{"formula": "Pb₃Zr₂O₇", "sg": "#139", "case": "P = 6 GPa", "xc": "HSE06", "computed E_gap [eV]": 3.03}
{"formula": "spinel Lu₂CdS₄", "xc": "PET-OMat-S+D3(BJ) (machine-learned potential)", "longitudinal sound speed in the polycrystalline material [km s⁻¹]": 4.197, "polycrystalline transverse sound velocity [km s⁻¹]": 2.010, "θD^el [K]": 234.2}
{"formula": "FeTeS", "sg": "#31", "case": "sheared by +2.25% between the [001] and [100] axes", "xc": "PBEsol", "lowest optical-branch frequency at the BZ center (negative for an imaginary mode) [cm^-1]": 126.8}
{"formula": "MgSnS₂", "case": "atomically thin sheet, uniaxial strain of +4% parallel to the shortest primitive vector", "xc": "LDA", "harmonic mean of the directional hole effective masses [m_0]": 1.189, "elastic strain energy [meV atom⁻¹]": 4.575, "uniaxial stress (tension positive) [N/m]": 1.045}
{"formula": "ordered In₀.₇₅Ga₀.₂₅Se", "sg": "#121", "case": "under biaxial strain of +1% in the (001) plane", "xc": "r2SCAN", "remark": "without LO-TO splitting", "highest phonon wavenumber at q = 0 (without LO–TO splitting) [cm^-1]": 254}
{"formula": "ordered Sn₀.₅Ge₀.₅Se", "case": "atomically thin sheet, both in-plane lattice constants changed by +2.4%", "xc": "PBE", "computed minimum direct band gap [eV]": 1.328}
{"formula": "Mo₃Al₈", "sg": "#12", "xc": "SevenNet-0 (machine-learned potential)", "remark": "doubtful: it relaxed to a cell whose proportions differ from the given one's by over 8%", "cell volume per atom [Å³ per atom]": 15.2}
{"formula": "ordered NiGe₀.₅Si₀.₅", "sg": "#31", "xc": "SevenNet-0 (machine-learned potential)", "lowest optical-branch frequency at the BZ center (negative for an imaginary mode) [cm^-1]": 91.68}
{"formula": "iron trigallide", "sg": "#136", "case": "under biaxial strain of +1% in the (001) plane", "xc": "r2SCAN", "relative change in the (001) interplanar spacing [%]": -1.056}
{"formula": "ordered Ta₀.₅Nb₀.₅P", "sg": "#123", "xc": "PET-OMat-S (machine-learned potential)", "remark": "without LO-TO splitting", "highest phonon wavenumber at q = 0 (without LO–TO splitting) [cm^-1]": 339}
{"formula": "InCu7O4", "sg": "P2/m", "case": "+3% biaxial strain in the (100) plane, other dimensions held", "xc": "PBE0", "computed minimum direct band gap [eV]": 2.478}
{"formula": "W₃MoS₂Te₆", "sg": "#6", "case": "under biaxial strain of +1% in the (001) plane", "xc": "PBE+D3(BJ)", "distance from Mo to its farthest first-shell neighbor [Å]": 2.826, "relative change in the (001) interplanar spacing [%]": -1.304}
{"formula": "CsNaTe", "sg": "#129", "xc": "PBE", "total (electronic + ionic) dielectric constant": 9.1}
{"formula": "BaSrHf2O6", "sg": "Cmmm", "xc": "MACE-MPA-0 (machine-learned potential)", "remark": "without LO-TO splitting", "highest phonon wavenumber at q = 0 (without LO–TO splitting) [cm^-1]": 760}
{"formula": "Pb2SSe", "sg": "P4/mmm", "xc": "PBEsol", "cell volume per atom [Å³ per atom]": 27.6}
{"formula": "PtAl", "sg": "#187", "xc": "PBEsol", "remark": "without LO-TO splitting", "highest phonon wavenumber at q = 0 (without LO–TO splitting) [cm^-1]": 322}
{"formula": "NiCo₂Te₄", "sg": "#227", "xc": "r2SCAN", "density of states N(E) averaged over approximately EF ± 0.4 eV [states/eV per atom]": 0.418}
{"formula": "cesium selenide", "sg": "#194", "xc": "PBE", "effective mass of electrons [m_0]": 0.26}
{"formula": "WO3", "sg": "P4/nmm", "observed": "volume = 13.83 Å³/atom (diffraction)", "xc": "PBEsol", "cell volume per atom [Å³ per atom]": 13.9}
{"formula": "MnP-type platinum monogermanide", "observed": "volume = 16.14 Å³/atom (diffraction)", "xc": "r2SCAN", "cell volume per atom [Å³ per atom]": 16.4}
{"formula": "IrNi₃GeSi₃", "sg": "#6", "case": "+1.5% biaxial strain in (001), no Poisson relaxation", "xc": "revPBE", "density of states N(E) averaged over approximately EF ± 0.2 eV [states/eV per atom]": 0.291}
{"formula": "MnNi₂Si", "sg": "#123", "xc": "PBEsol", "magnetic moment per atom [Bohr magnetons per atom]": 0.96}
{"formula": "yttrium orthoaluminate", "sg": "#12", "observed": "YAlO3 (perovskite, Pnma): formation enthalpy = -1813.4 kJ/mol (298 K)", "xc": "WC", "remark": "doubtful: it includes the strain energy of another functional's geometry", "formation energy from the elements [eV atom⁻¹]": -3.20}
{"formula": "HfPtS4", "sg": "P2/m", "xc": "optB88-vdW", "formation energy from the elements [eV atom⁻¹]": -1.11}
{"formula": "HgBe₃S₃Se", "sg": "#156", "xc": "PET-OMat-S+D3(BJ) (machine-learned potential)", "remark": "without LO-TO splitting", "highest phonon wavenumber at q = 0 (without LO–TO splitting) [cm^-1]": 652}
{"formula": "hexagonal YPdAl", "sg": "#189", "xc": "SevenNet-l3i5 (machine-learned potential)", "formation energy from the elements [eV atom⁻¹]": -0.89}
{"formula": "β-beryllium oxide", "xc": "r2SCAN", "harmonic mean of the directional hole effective masses [m_0]": 1.238}
{"formula": "Mg5ZnO6", "sg": "P31m", "case": "+0.75% shear strain between [11-20] and [0001]", "xc": "PBEsol", "effective mass of electrons [m_0]": 0.31}
{"formula": "manganese selenide", "sg": "#194", "case": "+3.6% biaxial strain in (112̄0), no Poisson relaxation", "xc": "RPBE", "remark": "not the ground state", "density of states N(E) averaged over approximately EF ± 0.2 eV [states/eV per atom]": 0.568, "average Fermi velocity [10⁵ m/s]": 4.334, "near-EF spin polarization [%]": 14.41, "maximum local spin moment [μ_B]": 3.832}
{"formula": "Fe₂Co₃Au₃", "sg": "#115", "xc": "RPBE", "computed E_gap [eV]": 0.00}
{"formula": "RuCoPtNi", "sg": "#47", "xc": "LAK", "remark": "not the ground state", "density of states N(E) averaged over approximately EF ± 0.2 eV [states/eV per atom]": 0.355, "average Fermi velocity [10⁵ m/s]": 5.660, "near-EF spin polarization [%]": -13.52, "maximum local spin moment [μ_B]": 2.218}
{"formula": "PdNi₆Cu₂Sn₃", "sg": "#164", "xc": "r2SCAN", "cell volume per atom [Å³ per atom]": 13.2}